DFT results

NiFeP (Pnma, no. 62)
functional: r2SCAN
shear modulus: 78 GPa
E-modulus: 202 GPa

CuRuHf₄ (P4/mmm, no. 123)
functional: r2SCAN
bulk modulus B: 141 GPa

In4As3S (I-42m), face: (0 0 1)
functional: r2SCAN+rVV10, with faces that a learned potential relaxed and DFT didn't
formation energy of a 5 nm nanoparticle from MLIP-relaxed slabs (no DFT relaxation): -0.224 eV atom⁻¹

S₂O₅F₂(001) (P-42₁c, no. 114)
functional: r2SCAN+rVV10
surface energy per unit area: 0.1 J/m²

InGa5N6 (P3m1)
functional: r2SCAN
E_form: -0.5 eV atom⁻¹

CoPdSb2 (P-3m1), compare: mixture
functional: BEEF-vdW
formation energy calculated with the BEEF-vdW functional: -0.206 eV atom⁻¹
formation energy uncertainty from the BEEF-vdW ensemble: 0.127 eV atom⁻¹
spread in the energy relative to the mixture of competing phases: 40 meV atom⁻¹
fraction of the ensemble in which it is lower in energy than the mixture of competing phases: 33 %

AlCr₄ (I4/mmm, no. 139)
functional: r2SCAN
average volume per atom: 13 Å3/atom

Zr₃Cu₂Tl₂S₈ (C2/m, no. 12), neutral S vacancy (V_{S})
functional: r2SCAN
ΔM_tot per vacancy: 0.00 μ_B

Cu₂ErGe₂(103) (I4/mmm, no. 139)
functional: r2SCAN
surface energy per unit area: 1.1 J/m²

AlGeTe (R-3m, no. 166)
functional: r2SCAN+rVV10
E_form: -0.3 eV atom⁻¹

CdKGeAs₂ (P-1, no. 2)
functional: r2SCAN
r2SCAN electronic dielectric constant: 8.84

GaZn₂O₂N (Cmc2₁, no. 36)
functional: HSE06
E_form: -1.2 eV atom⁻¹

Y2Zr3Ge4 (P21/c)
functional: r2SCAN+rVV10
shear modulus: 71 GPa
E-modulus: 175 GPa

Ga₅AgSe₄S₄ (P-42m, no. 111)
functional: r2SCAN
average volume per atom: 24 Å3/atom

UIn₂Sr₃O₉(001) (P2₁/c, no. 14)
functional: the study of adsorption in HSE06+D4 (starting from r2SCAN's structures)
hydrogen adsorption energy E_ads at the HSE06-D4 level: -1.11 eV

Ge₂Te₃ (P-31m, no. 162)
functional: r2SCAN
E_form of the lowest-energy stoichiometric antisite pair: 0.78 eV

CdAg₄Ge₂S₇ (Cc, no. 9), Cl interstitial defect (Clᵢ)
functional: the study of a defect in HSE06 (with r2SCAN's lattice and size correction)
donor ionisation energy EC − ED calculated with HSE06: 0.83 eV
defect acceptor ionization energy EA − EV calculated with HSE06: 1.07 eV
deepest defect level from the nearest band edge (HSE06): 0.83 eV

SnZnCu₂Te₂Se₂ (C2, no. 5)
functional: HSE06 with spin-orbit coupling where it matters, averaged at 300 K, over all directions
average effective mass of holes with the HSE06 hybrid functional: 0.55 m_0

ReHfSi (P-62m, no. 189)
functional: r2SCAN
total magnetic moment per atom: 0.0 μ_B/atom

ZnFe₂ (P-3m1, no. 164)
functional: r2SCAN
bulk modulus B: 145 GPa

YSbOS₂ (P4/nmm, no. 129)
functional: rev-vdW-DF2
ρ_calc: 4.75 g/cm³
formation energy with respect to competing phases: 37 meV atom⁻¹

silicon dioxide (P6₂22, no. 180)
functional: r2SCAN
total magnetic moment per atom: 0.0 μ_B/atom

ScLi₂NaBr₆ (C2, no. 5)
functional: r2SCAN+rVV10
average volume per atom: 26 Å3/atom

Nb₃Te₄ (P6₃/m, no. 176)
functional: r2SCAN
average volume per atom: 26 Å3/atom
experiment: volume = 25.69 Å³/atom (diffraction)

Ni₅Fe₇ (Cmmm, no. 65)
functional: r2SCAN
average volume per atom: 11 Å3/atom

Nb₄NiS₈(0001) (P6₃/mmc, no. 194), slab: large
functional: RPBE
adsorption energy of OH calculated with the RPBE functional: 0.106 eV

Al₇Cr(111) (Fm-3m, no. 225)
functional: r2SCAN
surface energy per unit area: 1.0 J/m²

Mo₂VTi₂(01-18) (R-3m, no. 166)
functional: PBEsol
surface energy per unit area: 2.5 J/m²

CsKCl₂O₈ (R-3m, no. 166)
functional: an optimally tuned hybrid (PBE-based, with a spin-orbit correction)
computed smallest vertical gap minus fundamental gap at the optimally tuned hybrid level: 0.00 eV

V₃N₂(11-23) (R-3c, no. 167)
functional: r2SCAN
remark: on (11−23), with the saddle 0.50 eV below the gas
Ea(H₂(g) dissociative adsorption, r2SCAN): 0 eV

FeSi2 (Cmce)
functional: HSE06
computed bandgap energy: 1.6 eV
experiment: band gap = 0.85 eV (β, direct, approximate)

CoFe₅(010) (Cmmm, no. 65)
functional: r2SCAN
r²SCAN adsorption energy of H: -0.79 eV
r²SCAN adsorption energy of N: -1.23 eV
hydrogen adsorption energy minus nitrogen adsorption energy with the r2SCAN meta-GGA functional: 0.43 eV